crystal	space group	case	functional	result	measured
double perovskite Ba₂MgUO₆	-	-	r2SCAN	average high-frequency dielectric constant 4.066; zero-frequency electronic refractive index (directional average) 2.016; extraordinary minus ordinary refractive index 0.000	-
cubic Cs₂RuI₆	Fm-3m, #225	constrained to the Rb₂RuI₆ lattice	PBEsol+DMFT	largest screened d-shell local moment in the paramagnetic phase 1.823 Bohr magnetons; largest instantaneous d-shell moment m_inst 2.188 Bohr magnetons	-
orthorhombic Cs₂Tl₂NiPdSe₄	Pmm2, #25	-	r2SCAN	volume 30.2 Å3/atom	-
tetragonal Ba₅AuZn₄	P4/mmm, #123	uniaxially strained by -1.5% along [100]	AM05	near-Fermi-level density of states (DOS, window half-width ≈ 0.2 eV) 0.795 states/eV per atom	-
ZnCN2	R-3m	-1% uniaxial strain along [1-100]	r2SCAN+rVV10	volume 10.5 Å3/atom	unstrained ZnCN2 (I-42d): volume = 13.16 Å³/atom (293 K, diffraction)
Na6H4ClF	C2/m	-	PBEsol	conduction-band effective mass 0.49 m0	-
half-Heusler VCoGe	-	-	PBEsol	conduction-band effective mass 0.38 m0	-
orthorhombic SrInAgSSe₂	Cmcm, #63	-	SevenNet-0 (machine-learned potential)	formation energy -0.89 eV per atom	-